{"formula": "Ge2SbVO6", "sg": "Amm2", "xc": "DFT-HSE06", "theoretical minimum direct energy gap [eV]": 2.603}
{"formula": "ordered In0.25Ga0.75P", "sg": "#160", "xc": "rVV10", "theoretical minimum direct energy gap [eV]": 0.771}
{"formula": "CdZnTe2", "sg": "Pmm2", "case": "+1% biaxial strain in the (001) plane", "xc": "PBE0@PBE", "theoretical minimum direct energy gap [eV]": 2.166}
{"formula": "ordered Hg0.5Zn0.5O", "sg": "#156", "xc": "DFT-HSE06", "theoretical minimum direct energy gap [eV]": 0.407}
{"formula": "elpasolite Rb2KGaF6", "xc": "revPBE", "theoretical minimum direct energy gap [eV]": 5.765}
{"formula": "ordered W0.5Mo0.5Se2", "sg": "#187", "case": "-1.6% biaxial strain in the (0001) plane", "xc": "PBE0@PBE", "theoretical minimum direct energy gap [eV]": 2.842, "experimental value": "unstrained W0.5Mo0.5Se2 (alloy, P63/mmc): smallest direct gap 1.56 eV (optical absorption at room temperature)"}
{"formula": "Ti4PdPt3Sn4", "sg": "#215", "case": "+6.75% shear strain between [110] and [001]", "xc": "DFT-HSE06", "theoretical minimum direct energy gap [eV]": 0.880}
{"formula": "rutile germanium(IV) oxide", "xc": "HSE06@PBE", "theoretical minimum direct energy gap [eV]": 3.906, "experimental value": "band gap 4.6 eV (rutile)"}
{"formula": "CuPt-ordered InP0.5As0.5", "xc": "HSEsol", "theoretical minimum direct energy gap [eV]": 0.757}
{"formula": "LaLuTa2O8", "sg": "#3", "case": "on the lattice of YLuTa2O8", "xc": "DFT-PBE", "theoretical minimum direct energy gap [eV]": 4.173}
{"formula": "Pb3Sn2S2Se3", "sg": "R3m", "xc": "DFT-PBEsol", "remark": "doubtful: the gap is so narrow that the bands may be crossed or inverted", "theoretical minimum direct energy gap [eV]": 0.048}
{"formula": "zinc monoselenide", "sg": "#129", "case": "+3% biaxial strain in the (001) plane", "xc": "HSE06+D3(BJ)", "theoretical minimum direct energy gap [eV]": 2.129, "experimental value": "unstrained ZnSe (zincblende, F-43m): band gap 2.7 eV (298 K)"}
{"formula": "MgPb2Se2Te", "sg": "Imm2", "case": "+1.5% biaxial strain in the (010) plane", "xc": "PW91", "theoretical minimum direct energy gap [eV]": 0.948}
{"formula": "trirutile zinc tantalate", "case": "-2.4% uniaxial strain along [110]", "xc": "GLLB-SC", "theoretical minimum direct energy gap [eV]": 5.143, "experimental value": "unstrained ZnTa2O6 (Pbcn): band gap 4.36 eV"}
{"formula": "InAl4Sb5", "sg": "R3m", "case": "on the lattice of InGa4Sb5", "xc": "DFT-PBEsol", "theoretical minimum direct energy gap [eV]": 0.873}
{"formula": "PbSnCl4", "case": "nanosheet, +4% uniaxial strain along a shortest lattice vector, other dimensions held", "xc": "DFT-PBE", "theoretical minimum direct energy gap [eV]": 2.929}
{"formula": "wurtzite InN", "sg": "P63mc", "case": "+2.4% biaxial strain in the (0001) plane, other dimensions held", "xc": "DFT-PBEsol", "remark": "doubtful: the gap is so narrow that the bands may be crossed or inverted", "theoretical minimum direct energy gap [eV]": 0.036, "experimental value": "unstrained InN (P63mc): band gap 0.7 eV (300 K, direct)"}
{"formula": "GeSi7", "sg": "P-43m", "case": "-2.4% biaxial strain in the (001) plane", "xc": "GW (G0W0 from PBE)", "theoretical minimum direct energy gap [eV]": 0.660}
{"formula": "ordered Cd0.2Mg0.8S0.8Te0.2", "sg": "#160", "xc": "LAK", "theoretical minimum direct energy gap [eV]": 1.309}
{"formula": "ordered AlSe0.5S0.5", "case": "nanosheet", "xc": "DFT-HSE06", "theoretical minimum direct energy gap [eV]": 2.876}
{"formula": "ordered Sn0.5Si0.25Ge0.25O2", "sg": "#47", "case": "+2% biaxial strain in the (001) plane", "xc": "TASK", "theoretical minimum direct energy gap [eV]": 2.243}
{"formula": "ScIn2GaO6", "sg": "R3", "xc": "DFT-HSE06", "theoretical minimum direct energy gap [eV]": 3.884}
{"formula": "GeC2O6", "sg": "#21", "xc": "PBE0@PBE", "theoretical minimum direct energy gap [eV]": 7.231}
{"formula": "Al2ZrO5", "sg": "#63", "case": "+1% biaxial strain in the (001) plane", "xc": "DFT-r2SCAN", "theoretical minimum direct energy gap [eV]": 5.447}
{"formula": "InAlN2", "sg": "P3m1", "case": "on the lattice of InGaN2", "xc": "DFT-r2SCAN", "theoretical minimum direct energy gap [eV]": 0.945, "experimental value": "Al0.5In0.5N (alloy, wurtzite, P63mc): optical gap 2.56 eV (film, sputtered on sapphire, degenerate n-type 10^20-10^21 cm-3, Burstein-Moss shifted)"}
{"formula": "ordered W0.5Mo0.5S2", "sg": "#187", "case": "-2% uniaxial strain along [11-20]", "xc": "optB88-vdW", "theoretical minimum direct energy gap [eV]": 1.537, "experimental value": "unstrained W0.5Mo0.5S2 (alloy, P63/mmc): smallest direct gap 1.92 eV (80 K, reflectance)"}
{"formula": "Ba2AlTaO6", "sg": "Fm-3m", "xc": "HSEsol", "theoretical minimum direct energy gap [eV]": 5.115}
{"formula": "SnPbTi2O6", "sg": "#99", "xc": "DFT-HSE06", "theoretical minimum direct energy gap [eV]": 3.292}
{"formula": "BaAg2GeS4", "sg": "I-42m", "case": "+3% biaxial strain in the (001) plane", "xc": "LAK", "theoretical minimum direct energy gap [eV]": 1.839}
{"formula": "Ba2ScGaO4F2", "sg": "#139", "xc": "DFT-r2SCAN", "theoretical minimum direct energy gap [eV]": 4.074}
{"formula": "PbSiC2", "sg": "#156", "xc": "GW (G0W0 from PBE)", "theoretical minimum direct energy gap [eV]": 1.115}
{"formula": "rutile nickelous fluoride", "sg": "#136", "xc": "DFT-HSE06", "theoretical minimum direct energy gap [eV]": 5.971, "maximum site-projected spin moment [μB]": 1.752, "experimental value": "band gap 9.0 eV, ordered moment 1.99 μB (rutile, powder, for Ni, neutron diffraction)"}